Computed values

[PBEsol] Ag2CuZn [P4mm, #99]: ΔE_f = -0.02 eV per atom
[GFN1-xTB (tight binding)] white tin (Sn), uniaxially strained by +0.5% along [001]: mean atomic volume = 22.3 Å3/atom; vs experiment: unstrained Sn (I41/amd): volume = 27.05 Å³/atom (diffraction)
[r2SCAN] AlMgSr2 [R3m, #160]: mean atomic volume = 39.8 Å3/atom
[LDA] MgO [Fm-3m]: calculated energy band gap = 4.70 eV; vs experiment: band gap = 7.8 eV (direct)
[v2-sregTM] In2O6SnSr [R3, #146]: electron effective mass = 0.24 m₀
[HSE12] Sr2PdAuN [P4/mmm] (remark: doubtful): calculated energy band gap = 0.40 eV
[DD-r2SCANH] BaO3Sr2 [Cmcm, #63]: calculated energy band gap = 5.24 eV
[HSEsol] AgCuF8Sr2 [Fmmm, #69]: mean atomic volume = 14.4 Å3/atom